Simulation summary

BaFe2HfO6 (P4/mmm) / DFT-PBE / volume 11.1 Å³/atom
CuBiSbCl (P3m1) / DFT (LDA) / mean electron effective mass 0.29 m_e
SrPbTi2S6 (P4/mmm), at 2 GPa / DFT-PBEsol / change in volume -2.222 %
Ta3SbO10 (P4mm) / TPSS (remark: doubtful: it includes the strain energy of another functional's geometry) / formation energy -2.30 eV/atom
SnS (P6<sub>3</sub>mc) / CHGNet 0.3.0 (machine-learned potential) / volume 30.5 Å³/atom; vs measured: SnS (Pnma): volume 24.19 Å³/atom (diffraction)
calcite-type ScBO<sub>3</sub> (R-3c), under +2.4% shear between [0001] and [1-100] / SCAN (remark: doubtful) / hole mass (harmonic mean over directions) 1.761 m_e
Fe<sub>6</sub>PtNi (P4/mmm), uniaxial [100] strain of -1.5%, laterally clamped / DFT-PBEsol / net magnetic moment 2.10 μB/atom
zinc-blende SiGe / PET-OMat-S (machine-learned potential) / shear modulus (Hill average) 53.24 GPa / Young's modulus (Hill average) 128.3 GPa / elastic constant C11 125.0 GPa / elastic constant C12 46.09 GPa / elastic constant C44 65.08 GPa